PBE gives GaAl2N3 (space group Cmc21) (remark: doubtful: it includes the strain energy of another functional's geometry) an enthalpy of formation of -1.02 eV per atom.
MACE-MPA-0 (machine-learned potential) gives a (11-20) slab of GaAlNAs (space group P3m1, trigonal) (7.1-Å-thick slab) a surface energy σ of 0.24 J m⁻².
MS2 gives neutral interstitial O in stishovite (SiO₂) (supercell of 24 atoms) a computed max. energy gap near E_F of 5.762 eV and a computed HOMO-LUMO energy gap ΔE_HL of 5.762 eV. Measurements on undoped SiO2 (P42/mnm) find an optical gap of 8.75 eV (single crystal, 290 K, optical absorption threshold).
WC predicts that CuSn4 (space group Ccce) has a DOS within ~0.2 eV of E_F of 0.434 states/eV per atom, a G_H of 18.72 GPa, a VRH Young's modulus of 50.96 GPa, a Poisson's ratio from the Hill-averaged bulk and shear moduli of 0.361, an isotropic aggregate V_P of 3.392 km s⁻¹ and an aggregate shear-wave velocity V_S of 1.580 km s⁻¹.
PBEsol+D3 predicts that Ga₂AlP₃ (space group Cc, monoclinic) has an enthalpy of formation of -0.44 eV per atom.
PBEsol gives ZrPdNi2Si4 (space group Pm) a computed bandgap energy of 0.00 eV.
WC gives Heusler AlV₃ a DOS within ~0.4 eV of E_F of 1.153 states/eV per atom.
r2SCAN gives a (1 1 0) slab of chalcopyrite CuGaS₂ (9.4-Å-thick slab) an ionization potential (IP) of 5.50 eV.
PET-MAD-S 1.6 (machine-learned potential) predicts that Ta₂TiVSi₈ (space group Cm, monoclinic) has a G_H of 87.98 GPa, a VRH Young's modulus of 220.5 GPa and a highest Γ-point phonon frequency of the simulation cell of 483.7 cm⁻¹.
r2SCAN predicts that a neutral P-on-As antisite in TaAsP (space group C2/m) (36-atom cell) has a maximum change in position of a host atom of 0.048 angstrom.
PBE gives a (1 1 0) slab of ordered CuHg₀.₅Zn₀.₅ (space group Pmmm, orthorhombic) (8.6-Å-thick slab) (remark: doubtful: it includes the strain energy of another functional's geometry) a surface energy σ of 0.65 J m⁻².
HSE06 gives a neutral In monovacancy (site 4 of 5) in a sheet of In₅GaSe₆ (supercell of 36 atoms) a computed max. energy gap near E_F of 1.784 eV, a total magnetic moment per cell of 1 Bohr magnetons and a highest spin moment of any atom of 0.238 Bohr magnetons.